Calculated properties

When yttrium fluorosulfide in C2/m, #12 is calculated with PET-MAD-S 1.6 (machine-learned potential), the volume is 19.4 Å³ per atom. As measured, YSF (P63/mmc) has a volume of 19.75 Å³/atom (diffraction).

When Cs2Cu2SSe in Amm2 is calculated with AM05 (remark: doubtful: it includes the strain energy of another functional's geometry), the energy of formation is -0.73 eV per atom.

We ran GGA-PBEsol on dititanium carbide in P-3m1, #164 and found that its calculated band gap is 0.00 eV.

When B2 Ir2 Sr1 in Fddd, #70 is calculated with BLYP, the density of states within about 0.4 eV of the Fermi level is 0.197 states/eV per atom.

When Zn2SSe in I-42d is calculated with PET-OMat-S (machine-learned potential), the energy of formation is -0.76 eV per atom.

When NbVSe4 in R3m (2 + 2 superlattice) is calculated with r2SCAN+D3(BJ), the energy of formation is -0.90 eV per atom.

When a sheet of Sb2S2Te (two layers, parallel, S over Te) is calculated with r2SCAN+rVV10, the ionization potential is 5.98 eV.

We ran PBEsol+DMFT on Co2 Rh1 Ti1 in P4/mmm, #123 and found that its largest lasting moment of a d shell in the paramagnet is 0.370 μB, its largest instantaneous moment of a d shell is 1.595 μB and its mass enhancement of the quasiparticles is 1.554.